Calculated properties

* Cs3ScI6 (Fm-3m): DFT-PBE density ρ 3.598 g cm⁻³, mean NN distance 3.316 Å, lattice constant a 13.05 Å, Cs-site bond distance averaged over the first neighbor shell 4.430 Å
* bcc Fe (Im-3m), at 4 GPa: RPBE volume 11 Å³/atom [measured: Fe (Im-3m) at ambient pressure: volume 11.70 Å³/atom (8 K, diffraction)]
* ScGaN2 (P4/mmm), -0.8% uniaxial strain along [100]: DFT-HSE06 calculated min. direct gap 1.393 eV
* O2Ti (Pnma), (001) plane strained biaxially by +3%, remaining dimensions unchanged: GFN1-xTB (tight binding) (remark: doubtful: it relaxed to a cell whose proportions differ from the given one's by over 8%) hole effective mass mh* harmonically averaged over directions 1.387 m0, energy relative to the unstrained structure 15.63 meV/atom, mean in-plane normal stress in the tension-positive convention 5.215 GPa [measured: unstrained O2Ti (anatase, I41/amd): hole mass 0.8 m_e (298 K)]
* TaSTe (R3m), on the lattice of ReSTe: DFT (LDA) calculated Eg 0.0 eV
* AlCu2GaO4 (P2/m), pressurized to 10 GPa: PBE+D2 conduction-band effective mass 0.58 m0
* cubic BaTiO3 (Pm-3m), +5.4% shear strain between [001] and [110]: WC conduction-band effective mass 0.54 m0 [measured: unstrained BaTiO3 (phase not stated): electron mass 10 m_e (smallest effective mass, slightly oxygen-deficient)]
* Cr2NiO10S2 (P-1): PBE+U largest single-site spin moment (m_max) 1.770 μB